First-principles data

In the lab, NaF (Fm-3m) shows a volume of 12.44 Å³/atom (303 K, diffraction). We ran B3LYP on rock-salt NaF [Fm-3m] and found that its volume is 12.5 Å³ per atom.
Measurements on CsSnI3 (Pnma) find a volume of 43.59 Å³/atom (300 K, diffraction). We ran BEEF-vdW on yellow-phase CsSnI3 [Pnma] and found that its volume is 49.0 Å³ per atom.
Experiment gives MnB2 (P6/mmm) a volume of 7.93 Å³/atom (diffraction). We ran HSEsol on AlB2-type manganese diboride and found that its volume is 8.0 Å³ per atom.
Experimentally, Mg7Si4O14(OH)2 (Pmma) has a volume of 9.28 Å³/atom (diffraction). We ran optB88-vdW on Mg₇Si₄O₁₄(OH)₂ [C2] and found that its volume is 9.5 Å³ per atom.
In the lab, Pb2V2O5(SeO3)2 (P-1) shows a volume of 14.04 Å³/atom (293 K, diffraction). When Pb₂V₂O₅(SeO₃)₂ [P-1] is calculated with HSE06+D3, the volume is 13.7 Å³ per atom.
As measured, LiSrBO3 (P21/c) has a volume of 11.64 Å³/atom (diffraction). When LiSrBO₃ [P2₁/c] is calculated with HSE06, the volume is 11.8 Å³ per atom.
In the lab, Ti2CS (P63/mmc) shows a volume of 12.49 Å³/atom (diffraction). When Ti₂CS [P6₃/mmc] is calculated with PBEsol, at 300 K with vibrations, on the crystal relaxed again in that, the volume is 12.2 Å³ per atom.
In experiments on Ca2CuO3 (Immm), the volume is 12.56 Å³/atom (diffraction). When dicalcium cuprate [Immm] is calculated with r2SCAN, at 300 K with vibrations, the volume is 12.6 Å³ per atom.
We ran LDA on CsCl-type YCu and found that its volume is 19.3 Å³ per atom.
Experiment gives SbTeI (C2/m) a volume of 34.63 Å³/atom (diffraction). We ran vdW-DF-cx on antimony telluroiodide [C2/m] and found that its volume is 34.3 Å³ per atom.
Experiment gives SrGe2 (P-3m1) a volume of 25.11 Å³/atom (diffraction). We ran LDA on SrGe2 [P-3m1] and found that its volume is 23.8 Å³ per atom.
In experiments on BiMn2O5 (Pbam), the volume is 11.59 Å³/atom (diffraction). We ran PBEsol, at 300 K with vibrations, on the crystal relaxed again in that on mullite-type BiMn₂O₅ and found that its volume is 11.5 Å³ per atom.
As measured, YSb (Fm-3m) has a volume of 29.28 Å³/atom (diffraction). When rock-salt YSb [Fm-3m] is calculated with BLYP, the volume is 31.4 Å³ per atom.
In the lab, BaV2O5(SeO3) (Pnma) shows a volume of 14.02 Å³/atom (296 K, diffraction). We ran LAK on BaV₂O₅(SeO₃) [Pnma] and found that its volume is 14.4 Å³ per atom.
Experimentally, Pd2Ga (Pnma) has a volume of 14.54 Å³/atom (diffraction). We ran optB86b-vdW on Pd₂Ga [Pnma] and found that its volume is 14.7 Å³ per atom.
In the lab, YbPO4 (I41/amd) shows a volume of 11.52 Å³/atom (diffraction). We ran HSEsol on zircon-type ytterbium orthophosphate and found that its volume is 11.4 Å³ per atom.
Experimentally, Tb4GaSbS9 (Aea2) has a volume of 21.94 Å³/atom (293 K, diffraction). When Tb₄GaSbS₉ [Aea2] is calculated with r2SCAN+D4, the volume is 21.9 Å³ per atom.
Measurements on Zr2Co (I4/mcm) find a volume of 18.62 Å³/atom (diffraction). When Zr₂Co [I4/mcm] is calculated with HSE06, the volume is 19.3 Å³ per atom.
We ran PBE on Nd₃Ga₃Ge₂O₁₀S₃ [P-62c] and found that its volume is 15.8 Å³ per atom.
Measurements on CsCuS6 (P-1) find a volume of 25.24 Å³/atom (diffraction). When CsCuS₆ [P-1] is calculated with rVV10, the volume is 25.3 Å³ per atom.
In the lab, Rb2CO3 (P21/c) shows a volume of 17.98 Å³/atom (diffraction). When rubidium carbonate [P2₁/c] is calculated with BEEF-vdW, the volume is 19.4 Å³ per atom.
When ZrPt (Pm-3m) is measured, the volume is 18.13 Å³/atom (diffraction). When B33 ZrPt is calculated with MS2, the volume is 18.8 Å³ per atom.
We ran optB86b-vdW on Mg2GeSe4 [Pnma] and found that its volume is 24.1 Å³ per atom.
Experiment gives OsB2 (Pmmn) a volume of 9.18 Å³/atom (diffraction). We ran r2SCANh on RuB2-type osmium diboride and found that its volume is 9.1 Å³ per atom.
Experiment gives FeSiO3 (Pbca) a volume of 10.94 Å³/atom (diffraction). We ran r2SCANh on ferrosilite (ferrous metasilicate) [Pbca] and found that its volume is 10.9 Å³ per atom.
We ran vdW-DF-cx on barium copper sulfur fluoride [P4/nmm] and found that its volume is 18.4 Å³ per atom.
In the lab, RbInS2 (C2/c) shows a volume of 29.33 Å³/atom (diffraction). When RbInS2 [C2/c] is calculated with rev-vdW-DF2, the volume is 29.7 Å³ per atom.
Experimentally, Al (Fm-3m) has a volume of 16.60 Å³/atom (diffraction). We ran rev-vdW-DF2 on Al [Fm-3m] and found that its volume is 16.4 Å³ per atom.
Experiment gives Cr3Si (Pm-3n) a volume of 11.81 Å³/atom (diffraction). When trichromium silicide [Pm-3n] is calculated with AM05, the volume is 11.1 Å³ per atom.
In experiments on Sn2P2Se6 (P21/c), the volume is 25.25 Å³/atom (diffraction). When tin selenohypodiphosphate [P2₁/c] is calculated with SCAN, the volume is 26.8 Å³ per atom.
Measurements on Ni2B (I4/mcm) find a volume of 8.82 Å³/atom (diffraction). We ran BEEF-vdW on dinickel boride [I4/mcm] and found that its volume is 8.9 Å³ per atom.
In the lab, Li2Pt3B (P4332) shows a volume of 12.84 Å³/atom (diffraction). When Li₂Pt₃B [P4₃32] is calculated with HSEsol, the volume is 12.7 Å³ per atom.